Simulation summary

With PBEsol+U+SOC, we obtain for Zn3CoLa in #221 (under 15 GPa) an average DOS within approximately ±0.2 eV of the Fermi level of 0.771 states/eV per atom and a highest spin moment of any atom of 0.002 μB. Calculations on Bi2Hf6P in #189 with r2SCAN yield an average DOS within approximately ±0.2 eV of the Fermi level of 0.610 states/eV per atom. With LDA, we obtain for D022 Pt3V in #139 (-3% [001] uniaxial strain) an average DOS within approximately ±0.2 eV of the Fermi level of 0.981 states/eV per atom, an average Fermi velocity of 2.811 10⁵ m/s, a spin polarization near the Fermi level of 16.26 % and a highest spin moment of any atom of 0.278 μB. When unstrained Pt3V (phase not stated) is measured, the ordered moment is 1 μB (for V, 1.7 K, atomically ordered). Calculations on Al6Cu3Ag in #156 with mBEEF yield an average DOS within approximately ±0.2 eV of the Fermi level of 0.250 states/eV per atom. With PBEsol, we obtain for IrCo5Ag2 in Amm2 an average DOS within approximately ±0.2 eV of the Fermi level of 1.172 states/eV per atom, a spin polarization near the Fermi level of -65.59 % and a highest spin moment of any atom of 1.855 μB. With PBEsol, we obtain for FeTe in #194 an average DOS within approximately ±0.2 eV of the Fermi level of 0.847 states/eV per atom, an average Fermi velocity of 3.476 10⁵ m/s, a spin polarization near the Fermi level of -5.77 % and a highest spin moment of any atom of 1.455 μB. As measured, FeTe (P4/nmm) has an ordered moment of 2.3 μB (for Fe, approximate). Calculations on Ag in Fm-3m (-1.5% biaxial strain in the (110) plane) with PBEsol yield an average DOS within approximately ±0.2 eV of the Fermi level of 0.259 states/eV per atom, an average Fermi velocity of 14.28 10⁵ m/s and a direction-averaged in-plane stress σ_ip (positive for tension) of -2.956 GPa. Calculations on FeLiNa2H6 in #225 with PBEsol yield an average DOS within approximately ±0.2 eV of the Fermi level of 0.679 states/eV per atom, a spin polarization near the Fermi level of -100 %, a VRH shear modulus G of 34.39 GPa, a Young's modulus E in the Hill approximation of 81.25 GPa, a single-crystal elastic constant C11 of 81.46 GPa and a single-crystal elastic constant C12 of 22.96 GPa. Calculations on CrHfN in #129 (uniaxial [001] strain of +2%, laterally clamped) with r2SCAN yield an average DOS within approximately ±0.2 eV of the Fermi level of 0.465 states/eV per atom, a strain energy per atom of 5.655 meV/atom and a uniaxial stress σ (positive in tension) of 7.859 GPa. With r2SCAN, we obtain for CuRu8 in #139 an average DOS within approximately ±0.2 eV of the Fermi level of 0.856 states/eV per atom, a VRH shear modulus G of 172.6 GPa, a Young's modulus E in the Hill approximation of 434.6 GPa, a single-crystal elastic constant C11 of 535.0 GPa, a single-crystal elastic constant C12 of 153.8 GPa and a single-crystal elastic constant C13 of 211.4 GPa. With PBEsol, we obtain for Au5Mo3 in #65 (with the lattice vectors of Cr3Au5) (remark: doubtful: a control may not isolate what it is meant to, or may not be quite as described) an average DOS within approximately ±0.2 eV of the Fermi level of 0.945 states/eV per atom. Calculations on Cu5Pt2Al in #12 with vdW-DF3-opt2 yield an average DOS within approximately ±0.2 eV of the Fermi level of 0.320 states/eV per atom. Calculations on GaPt2Pu2 in #127 with HISS (remark: not the ground state) yield an average DOS within approximately ±0.2 eV of the Fermi level of 0.492 states/eV per atom, a spin polarization near the Fermi level of -4.46 % and a highest spin moment of any atom of 4.711 μB. Calculations on Co3In2B2 in Cmmm with r2SCAN yield an average DOS within approximately ±0.2 eV of the Fermi level of 0.305 states/eV per atom, a spin polarization near the Fermi level of -16.27 % and a highest spin moment of any atom of 1.207 μB. With HSE06, we obtain for Sr2ScPt4Ga3 in P-4m2 an average DOS within approximately ±0.2 eV of the Fermi level of 0.303 states/eV per atom. Calculations on CdSb2 in #164 with WC yield an average DOS within approximately ±0.2 eV of the Fermi level of 0.422 states/eV per atom and an average Fermi velocity of 8.890 10⁵ m/s. Calculations on CoPt in P-3m1 (+0.5% biaxial strain in the (0001) plane) with LDA yield an average DOS within approximately ±0.2 eV of the Fermi level of 0.746 states/eV per atom, an average Fermi velocity of 4.711 10⁵ m/s, a spin polarization near the Fermi level of -42.57 %, a highest spin moment of any atom of 1.828 μB and a local orbital moment on the most magnetic species of 0.099 μB. Experimentally, CoPt (P4/mmm) has an ordered moment of 1.7 μB (for Co, on a powder). With MVS, we obtain for Zn2LaGeC in #63 ((001) biaxial strain, ε_∥ = +1.6%, ε_⊥ = 0) an average DOS within approximately ±0.2 eV of the Fermi level of 0.433 states/eV per atom. With r2SCAN+SOC, we obtain for CsCl-type AuTi an average DOS within approximately ±0.2 eV of the Fermi level of 0.802 states/eV per atom, a highest spin moment of any atom of 0.813 μB and a maximum on-site orbital magnetic moment (absolute value) of 0.026 μB. When AuTi (orthorhombic Pmma) is measured, the ordered moment is 0.15 μB (for Ti, neutron diffraction). With PBEsol, we obtain for Hg2SnMg2Se5 in #160 an average DOS within approximately ±0.2 eV of the Fermi level of 0.153 states/eV per atom. Calculations on Ga4NP2As in #156 (with the lattice vectors of Al4NP2As) with vdW-DF-cx yield an average DOS within approximately ±0.2 eV of the Fermi level of 0.053 states/eV per atom. With PBEsol, we obtain for ordered W0.5Mo2.5Al in #115 an average DOS within approximately ±0.2 eV of the Fermi level of 0.439 states/eV per atom. Calculations on Pt3Co2Fe in #8 with optB88-vdW yield an average DOS within approximately ±0.2 eV of the Fermi level of 1.050 states/eV per atom, a spin polarization near the Fermi level of -52.32 % and a highest spin moment of any atom of 2.743 μB. With PBEsol, we obtain for IrMg2Ca in #63 (+1% biaxial strain parallel to (001)) an average DOS within approximately ±0.2 eV of the Fermi level of 0.405 states/eV per atom, a strain energy per atom of 1.203 meV/atom and a direction-averaged in-plane stress σ_ip (positive for tension) of 0.908 GPa. Calculations on WNb3 in #71 with MN15-L yield an average DOS within approximately ±0.2 eV of the Fermi level of 0.999 states/eV per atom and an average Fermi velocity of 4.937 10⁵ m/s. Calculations on GaInSe2Te in #8 with rev-vdW-DF2 yield an average DOS within approximately ±0.2 eV of the Fermi level of 0.155 states/eV per atom. Calculations on Ga4NP2Sb in #156 with LDA yield an average DOS within approximately ±0.2 eV of the Fermi level of 0.131 states/eV per atom. Calculations on NbHf2C2N in #44 with LDA (VWN) yield an average DOS within approximately ±0.2 eV of the Fermi level of 0.290 states/eV per atom. With optB86b-vdW, we obtain for SnC in #115 an average DOS within approximately ±0.2 eV of the Fermi level of 0.362 states/eV per atom. With LDA, we obtain for ZnWSi2 in #119 an average DOS within approximately ±0.2 eV of the Fermi level of 0.616 states/eV per atom and an average Fermi velocity of 4.143 10⁵ m/s. Calculations on Mg2Cd3InCu2 in C222 with HSE06 yield an average DOS within approximately ±0.2 eV of the Fermi level of 0.244 states/eV per atom. With mBEEF, we obtain for HfFeIr2Co2Ga2 in P-4m2 an average DOS within approximately ±0.2 eV of the Fermi level of 0.390 states/eV per atom, a spin polarization near the Fermi level of 34.70 % and a highest spin moment of any atom of 3.014 μB.